Simulation summary

1. Lu2HfO4S (space group Cmc21): r²SCAN net magnetic moment 0.00 μB/atom
2. alpha-Ga<sub>4</sub>GeO<sub>8</sub>: PBE density 5.41 g/cm³, energy above competing phases -6 meV/atom, cohesive energy 4.79 eV/atom
3. Li<sub>2</sub>CdRe<sub>2</sub>N<sub>6</sub> (space group #146): PBE net magnetic moment 0.00 μB/atom
4. TeI2 (space group C2/m): r2SCAN+rVV10 density 5.32 g/cm³, cohesive energy 1.84 eV/atom
5. B<sub>2</sub>O<sub>2</sub>NH (space group #4): HSE06 calculated band gap 9.62 eV
6. Li2CrMoS4 (space group P2/m): HSE06 calculated band gap 1.83 eV
7. Li<sub>4</sub>Fe<sub>3</sub>AlO<sub>8</sub> (space group #166): r2SCAN+U formation energy -2.19 eV/atom
8. EuNi<sub>2</sub> (space group #227): r²SCAN shear modulus 41 GPa, Young's modulus 109 GPa
9. CoFeF6 (space group P-1): r2SCAN+U volume 14.7 Å³/atom
10. BaBi<sub>2</sub>O<sub>6</sub> (space group #162): r2SCAN+rVV10 shear modulus 33 GPa, Young's modulus 86 GPa
11. RbPb<sub>2</sub>Br<sub>5</sub> (space group #140): HSEsol volume 32.0 Å³/atom; vs lab value: volume 32.05 Å³/atom (diffraction)
12. MgMnFeF<sub>6</sub> (space group #12): r2SCAN+U volume 12.1 Å³/atom
13. Ca2ScFe2Si3 (space group Cmcm): r²SCAN largest atomic moment 2.43 μB, magnetisation 0.00 T, size of the spin polarisation at Fermi level 0.0 %, lead of parallel spins over the best other order -110 meV per magnetic atom
14. UAuSb<sub>2</sub> (space group #129): r²SCAN (remark: the magnetic order is undecided) largest atomic moment 2.54 μB, magnetisation 0.31 T, size of the spin polarisation at Fermi level 73 %, lead of parallel spins over the best other order 2 meV per magnetic atom; vs lab value: saturation moment per atom 0.2 μB (1.9 K, spontaneous magnetization)
15. ZnBe<sub>2</sub>MoN<sub>4</sub> (space group #31): r2SCAN+rVV10 net magnetic moment 0.00 μB/atom
16. Ca3BiN (space group P63/mmc), no spin: PBE formation energy -0.98 eV/atom
17. ZrCuSi<sub>2</sub> (space group #129): PBE bulk modulus 131 GPa
18. BaReO<sub>3</sub>N (space group #76): HSE06 net magnetic moment 0.00 μB/atom
19. YCo<sub>3</sub>Cu<sub>2</sub> (space group #191): r²SCAN largest atomic moment 1.74 μB, magnetisation 0.00 T, size of the spin polarisation at Fermi level 0.0 %, lead of parallel spins over the best other order -10 meV per magnetic atom
20. V<sub>5</sub>O<sub>6</sub> (space group #2): r2SCAN+U largest atomic moment 1.99 μB, magnetisation 0.00 T, lead of parallel spins over the best other order -200 meV per magnetic atom
21. LaPt<sub>3</sub>Si (space group #99): r²SCAN volume 18.7 Å³/atom
22. RbSmSe<sub>2</sub> (space group #166): HSE06 (remark: 4f levels left out) calculated least direct gap 3.32 eV
23. Li<sub>2</sub>BaTiSe<sub>4</sub> (space group #70), no spin: PBE density 3.93 g/cm³, cohesive energy 4.00 eV/atom
24. La<sub>2</sub>Y<sub>2</sub>N<sub>2</sub>Te<sub>3</sub> (space group #12): r2SCANh calculated least direct gap 2.10 eV, density 5.92 g/cm³
25. scheelite-type SrZnF<sub>4</sub>: HSEsol volume 14.1 Å³/atom; vs lab value: volume 14.42 Å³/atom (diffraction)
26. Zr<sub>2</sub>Mo<sub>3</sub>Ir (space group #194): r²SCAN formation energy -0.36 eV/atom
27. Y<sub>2</sub>CdO<sub>2</sub>Br<sub>4</sub> (space group #11): r²SCAN density 4.91 g/cm³, energy above competing phases 18 meV/atom, cohesive energy 4.75 eV/atom
28. RhAsO<sub>4</sub> (space group #109): HSE06 calculated band gap 1.50 eV
29. FePO4·H2O (space group C2/c): r2SCAN+U+rVV10 largest atomic moment 3.99 μB, magnetisation 0.00 T, lead of parallel spins over the best other order -23 meV per magnetic atom
30. CsFeI<sub>4</sub> (space group #82): r2SCAN+U+rVV10 volume 42.6 Å³/atom; vs lab value: CsFeI4 (P21/c): volume 43.56 Å³/atom (diffraction)
31. Hg2O (space group C2/c): r2SCAN+rVV10 density 11.08 g/cm³, cohesive energy 1.71 eV/atom
32. VMn2 (space group I4/mmm): r²SCAN formation energy -0.16 eV/atom